When Au₂ScSi in #63 is calculated with r²SCAN, the DOS(E_F) (with SOC) is 0.35 per eV per atom.
We ran r²SCAN+U on UIn₂Br₆ in #14 and found that its shortest U–Br bond length is 2.78 Å and its shortest In–Br bond length is 3.28 Å.
We ran r²SCAN+rVV10 on Y₂GeTe in #166 and found that its Fermi-level density of states is 0.11 per eV per atom.
We ran r²SCAN on Al₂ZrB₂₈ in #1 and found that its hole effective mass at 20° from the b axis is 0.55 m_e, its effective mass of holes at an angle of 11° to [101] is 2.1 m_e and its valence-band hole effective mass at an angle of 24° to the reciprocal axis a* is 4.5 m_e.
We ran HSE on Li2HgBr4 in I-4 and found that its computed bandgap energy is 3.60 eV.
When AlSc₃ in #194 is calculated with r²SCAN, the unscreened Drude ħω_p is 2.70 eV, the minimum unscreened ħω_p over polarizations is 2.64 eV, the lowest bulk plasmon energy is 13.57 eV, the plasmonic quality factor −ε_1/ε_2 at 633 nm is 0.22, the percentage of solar radiation absorbed by an opaque slab is 46 % and the fraction of daylight transmitted by a 10-nm-thick film is 33 %.
We ran r²SCAN on AuPt₂B₂ in #139 and found that its ε″ (interband, 3 eV) is 19 and its ε″ (interband, 5 eV) is 11.
We ran r²SCAN shifted to the HSE06 gap on PtCuBa₃O₆ in #15 and found that its n (E ∥ b, λ = 589 nm) is 2.10, its principal refractive index at 589 nm (axis inclined 35° to c) is 2.11 and its n (λ = 589 nm, E at 38° to a) is 2.26.
We ran r²SCAN+rVV10 shifted to the HSE06 gap on PuCdRb₂S₄ in #10 and found that its computed optical absorption onset relative to E_g is 0.20 eV, its photon energy hν at the 10 per micron onset of direct absorption is 1.87 eV, its linear absorption coefficient (direct transitions, 589 nm) is 6.5 per μm and its ideal solar conversion efficiency of a 0.5 micron thick PV cell without phonon-assisted absorption is 26.4 %.
When VInHgCl₆ in #5 is calculated with HSE, the magnitude of the largest V magnetic moment within atomic spheres is 1.75 Bohr magnetons.
Measurements on Ga2ZnSe4 (defect stannite, I-42m) find a bulk modulus of 47 GPa (powder, 300 K, high-pressure X-ray diffraction). We ran r²SCAN on defect chalcopyrite Ga₂ZnSe₄ in #82 and found that its bulk modulus K is 44 GPa.
When ZnIr₂V in #123 is calculated with r²SCAN, the stiffness coefficient c11 is 447 GPa, the stiffness coefficient c12 is 113 GPa, the stiffness coefficient c13 is 209 GPa, the stiffness coefficient c33 is 285 GPa, the stiffness coefficient c44 is 136 GPa and the stiffness coefficient c66 is 96.8 GPa.
When NiCeP in #194 is calculated with r²SCAN, the nickel electric field gradient (V_zz) is 7.08 ×10²¹ V/m², the EFG asymmetry parameter η at the Ni site is 0.00, the Ni quadrupolar coupling constant C_Q (absolute value) is 27.7 MHz, the highest NQR transition frequency for Ni is 13.9 MHz, the phosphorus electric field gradient (V_zz) is -1.37 ×10²¹ V/m² and the EFG asymmetry parameter η at the P site is 0.00.
We ran r²SCAN+U on FeAgF₄ in #53 and found that its ΔE_hull is 28 meV/atom and its mass density is 4.91 g/cc.
We ran r²SCAN on Nb₂HfB₆ in #191 and found that its real part of the dielectric constant at a wavelength of 633 nm is -11 and its imaginary relative permittivity (2nk) at 633 nm is 14.
We ran r²SCAN on AuCu₄Pd₁₅ in #123 and found that its average Bader volume per Pd atom is 15.1 Å^3, its average Bader volume per Cu atom is 11.1 Å^3 and its average Bader volume per Au atom is 17.0 Å^3.
We ran r²SCAN+rVV10 on SnTl₂LiBr₅ in #36 and found that its hole effective mass along [100] is 0.92 m_e, its hole effective mass along the b axis is 0.97 m_e and its hole mass parallel to the c-axis is 1.7 m_e.
When GaMn₅V₄ in #123 is calculated with r²SCAN, the mean atomic volume is 13.7 Å3/atom.
We ran r²SCAN on MnRuRhSb in F-43m and found that its ε″ (interband, 0.5 eV) is 15, its ε″ (interband, 0.75 eV) is 19, its ε″ (interband, 1 eV) is 14, its ε″ (interband, 1.25 eV) is 15, its ε″ (interband, 1.5 eV) is 16 and its ε″ (interband, 2 eV) is 16.
When PbNiSe₂O₆ in #36 is calculated with r²SCAN+U, the electron occupation of the 4p subshell per selenium atom is 2.1, the centroid of the occupied Se 4p PDOS (E_VBM = 0) is -4.84 eV, the electron occupation of the 2p subshell per oxygen atom is 4.9 and the centroid of the occupied O 2p PDOS (E_VBM = 0) is -2.86 eV.
When Au₂KF₇ in #15 is calculated with r²SCAN, the energy separation between the two highest valence bands is 0.00 eV.
We ran r²SCAN on Rh4Cu3Sb in I4/mmm and found that its stiffness coefficient c11 is 337 GPa, its stiffness coefficient c12 is 93.2 GPa, its stiffness coefficient c13 is 186 GPa, its stiffness coefficient c33 is 257 GPa, its stiffness coefficient c44 is 106 GPa and its stiffness coefficient c66 is 15.1 GPa.
We ran r²SCAN shifted to the HSE06 gap with spin–orbit coupling on Li2PbHfF8 in I-4 and found that its n_⊥c (λ = 589 nm) is 1.63 and its n_c(589 nm) is 1.64.
We ran r²SCAN on InNi₂Nd₂ in #127 and found that its Drude plasma energy ħΩ_p is 3.57 eV, its square root of the mean-square Fermi velocity is 4.07 ×10⁵ m/s, its product of electrical resistivity ρ and carrier mean free path λ is 16.7 ×10⁻¹⁶ Ω m², its ω_p,min is 3.21 eV, its maximum plasma frequency is 4.19 eV and its ρ × λ (best axis) is 13.2 ×10⁻¹⁶ Ω m².
When SnNi₂Ti₂ in #127 is calculated with r²SCAN, the mean atomic volume is 14.7 Å3/atom.
When Sb₂Se₃ in #14 is calculated with r²SCAN+rVV10, the electron occupation of the 5s subshell per antimony atom is 1.8, the centroid of the occupied Sb 5s PDOS (E_VBM = 0) is -8.43 eV, the electron occupation of the 5p subshell per antimony atom is 2.6, the electron occupation of the 4p subshell per selenium atom is 4.4 and the centroid of the occupied Se 4p PDOS (E_VBM = 0) is -2.39 eV.
We ran r²SCAN on In₃Pt₄Sc in #139 and found that its formation energy from the elements is -0.75 eV/atom.
When MnGe in P213 is calculated with r²SCAN, the average Bader volume per Mn atom is 11.8 Å^3 and the average Bader volume per Ge atom is 16.8 Å^3.
We ran r²SCAN on Rb₂Np₃O₁₄Te₂ in #2 and found that its magnetic moment is 0.00 Bohr magnetons per atom.
We ran r²SCAN on HfSc₃P₄ in #65 and found that its shortest Hf–P bond length is 2.63 Å and its shortest Sc–P bond length is 2.64 Å.
When Cu₂La in #191 is calculated with r²SCAN, the Cu–Cu nearest-neighbor distance is 2.48 Å and the shortest La–Cu bond length is 3.15 Å.
When Ir₄La₂Ge₃As in #115 is calculated with r²SCAN, the electron occupation of the 4s subshell per germanium atom is 1.4, the germanium 4s band centre (filled states only, Fermi level at zero) is -9.46 eV, the electron occupation of the 4p subshell per germanium atom is 2.8, the germanium 4p band centre (filled states only, Fermi level at zero) is -4.00 eV, the electron occupation of the 4s subshell per arsenic atom is 1.5 and the arsenic 4s band centre (filled states only, Fermi level at zero) is -12.10 eV.